First-principles data

- chalcopyrite CdSiP$_2$, +1.5% axial strain along [100] at fixed cross-section: PET-OMAD-S (machine-learned potential) lowest optical phonon frequency at Γ (imaginary shown as negative) 64.12 cm⁻¹
- BaAu$_2$O$_4$ [I4$_1$/a, No. 88], +1.2% axial strain in the [001] direction: BEEF-vdW volume per atom 16 Å3/atom [observed: unstrained BaAu2O4 (I41/a): volume 15.14 Å³/atom (diffraction)]
- MgTaCo$_2$ [P4/mmm, No. 123], +1.6% biaxial strain parallel to (001), zero out-of-plane strain: PBEsol (remark: without LO-TO splitting) highest Γ-point phonon frequency 301 cm⁻¹
- Mn$_2$InGe [P4/mmm, No. 123]: PBEsol volume per atom 14 Å3/atom
- ZnAlPTe [R3m, No. 160]: LDA conduction-band effective mass 0.34 mₑ
- Co7In [Fm-3m], on the lattice of Rh7In: LDA magnetization M 1.4 Bohr magnetons per atom
- MnFeGa2 [Fm-3m]: PET-OMat-S (machine-learned potential) volume per atom 13 Å3/atom
- Ti3Ta3C2N4 [P3m1]: MACE-MPA-0 (machine-learned potential) bulk modulus 294 GPa